First-principles data

DFT-r2SCAN predicts that EuCo4P3 (P4/mmm) (-2% biaxial strain in the (001) plane) has a volume of 13.4 Å³/atom.

PET-OMAD-S (machine-learned potential) predicts that LaInCuTeSe2 (Pm) has a volume of 27.3 Å³/atom.

DFT-PBEsol gives CaCoO2 (P4/mmm) (under an applied pressure of 4 GPa) a volume of 10.8 Å³/atom.

PET-OMat-S (machine-learned potential) predicts that SrMoFeP2 (I-4m2) has a volume of 18.7 Å³/atom.

DFT-HSE06 predicts that ZrSiS4 (I41/amd) (under an applied pressure of 1 GPa) has a volume of 20.8 Å³/atom.

rev-vdW-DF2 predicts that MgTe (R-3m) has a volume of 33.0 Å³/atom. Experimentally, MgTe (P63mc) has a volume of 32.42 Å³/atom (diffraction).

DFT-r2SCAN gives BaY2Hg4 (Immm) a volume of 28.1 Å³/atom.

SevenNet-l3i5 (machine-learned potential) gives Mn4GaPb3 (R3) a volume of 20.5 Å³/atom.

DFT-PBEsol predicts that MoAu5 (P2/m) (biaxial ε∥ = -0.8%, (001) plane) has a volume of 16.8 Å³/atom.

DFT-r2SCAN gives LaCo2As2 (I4/mmm) a volume of 17.3 Å³/atom. Measurements on it find a volume of 17.21 Å³/atom (298 K, diffraction).

DFT-PBEsol gives YScAl4N6 (Pm) a volume of 9.9 Å³/atom.

rev-vdW-DF2 gives CaS2 (Pa-3) a volume of 24.1 Å³/atom.